First-principles data

| Crystal | Symmetry | System | Theory | Result | measured |
|---|---|---|---|---|---|
| RaCd<sub>2</sub>As<sub>2</sub> | P-3m1 | - | r2SCAN+rVV10 | formation energy from the elements -0.7 eV/atom | - |
| K2Te | Fm-3m | - | HSE | calculated lowest direct bandgap 2.99 eV | - |
| NaAsF<sub>6</sub> (sodium hexafluoroarsenate(V)) | Pn-3 | - | r2SCAN+rVV10 | total magnetic moment per atom 0.0 μB per atom | - |
| PbSc2Se4 | Pnma | - | r2SCAN+rVV10 | ρ<sub>calc</sub> 5.97 g/cm3; formation energy ΔE<sub>cp</sub> relative to the most competing phases 5 meV per atom; atomization energy per atom 4.79 eV/atom | PbSc2Se4 (orthorhombic): density = 5.9808 g/cm³ (calculated from X-ray cell) |
| RbPtTe | P6<sub>3</sub>/mmc | - | r²SCAN | ρ<sub>calc</sub> 7.07 g/cm3; formation energy ΔE<sub>cp</sub> relative to the most competing phases 140 meV per atom; atomization energy per atom 3.56 eV/atom; density of states at the Fermi level 0.68 per eV per atom | - |
| RbPb<sub>2</sub>Ta<sub>3</sub>O<sub>10</sub> | Amm2 | - | r²SCAN | m*<sub>DOS</sub>,e 1.69 mₑ; electron effective mass in the lightest direction 0.41 mₑ; splitting between the lowest and next conduction bands at the conduction band minimum 0.00 eV; hole density-of-states effective mass 1.96 mₑ; minimum eigenvalue of the hole effective-mass tensor 0.55 mₑ; splitting between the top two valence bands at the VBM 0.21 eV | - |
| CsAu | Pm-3m | - | r2SCAN+rVV10 | total magnetic moment per atom 0.0 μB per atom | - |
| orthorhombic BaCl2 | Pnma | - | r²SCAN | volume 30 Å^3/atom | volume = 29.24 Å³/atom (diffraction) |
| LiMgPtAl | F-43m | - | PBEsol with the coupling to phonons | Sommerfeld coefficient 4.00 mJ/(mol K²) | - |
| K2PdBr6 | R-3 | - | HSE | calculated lowest direct bandgap 1.44 eV | - |
| RaAc<sub>2</sub>Te<sub>3</sub>S<sub>3</sub> | P2<sub>1</sub>/m | - | r2SCAN+rVV10 | energy width ΔE of the transparent range above the lowest plasmon resonance 0.40 eV; width of the photon-energy interval showing hyperbolic behaviour 2.23 eV; metric chroma (C*) 54; color coordinate L* 80; color coordinate a* -7; b* component in CIE L*a*b* color space 54 | - |
| RbKP<sub>3</sub> | Fmmm | - | r2SCAN+rVV10 | total magnetic moment per atom 0.0 μB per atom | - |
| KCuI<sub>4</sub> | Cm | - | r2SCAN+rVV10 | smallest principal plasma frequency ħω_p 0.12 eV; fraction of incident solar radiation absorbed by a flat surface 63 %; −Re(ε)/Im(ε) at a wavelength of 633 nm 0.30; reflectance (633 nm) 36 % | - |
| beta-GaAlO<sub>3</sub> | - | - | r²SCAN | ρ<sub>calc</sub> 4.89 g/cm3; formation energy ΔE<sub>cp</sub> relative to the most competing phases 2 meV per atom; atomization energy per atom 5.69 eV/atom | - |
| Bi<sub>2</sub>TeI | R-3m | - | rev-vdW-DF2 | formation energy from the elements -0.2 eV/atom | - |
| CaAuP | P6<sub>3</sub>/mmc | - | HSE06 with spin-orbit coupling | bandgap calculated using HSE06 with SOC 0.00 eV; HSE06 topological band gap 0.00 eV | - |
| SrPdC<sub>3</sub> | P6/mmm | - | PBEsol with the coupling to phonons | Sommerfeld coefficient 7.18 mJ/(mol K²) | - |
| Cs2Ag2Cl | I4/mmm | no spin | vdW-DF3-opt2 | formation energy from the elements -0.8 eV/atom | - |
| Na2HfF6 | P-3m1 | - | r²SCAN | volume 14 Å^3/atom | - |
| NaAlSe<sub>2</sub> | I-42d | - | r²SCAN | maximum electromechanical coupling coefficient k_t² 5.3 %; largest e<sub>33</sub> over all crystal orientations 0.45 C m⁻² | - |
| K<sub>3</sub>Au<sub>3</sub>As<sub>2</sub> | R-3m | - | r2SCAN+rVV10 | formation energy from the elements -0.5 eV/atom | - |
| Y<sub>2</sub>SeI<sub>2</sub> | P-3m1 | - | r2SCAN+rVV10 | ρ<sub>calc</sub> 5.42 g/cm3; formation energy ΔE<sub>cp</sub> relative to the most competing phases -43 meV per atom; atomization energy per atom 4.61 eV/atom; density of states at the Fermi level 0.32 per eV per atom | - |
| Nb3Be2B2 | Immm | - | linear response in PBEsol | λ<sub>ep</sub> 0.29 | - |
| AgCrTe<sub>2</sub> | R3m | - | HSE | bandgap calculated with the HSE06 hybrid functional 0.47 eV | - |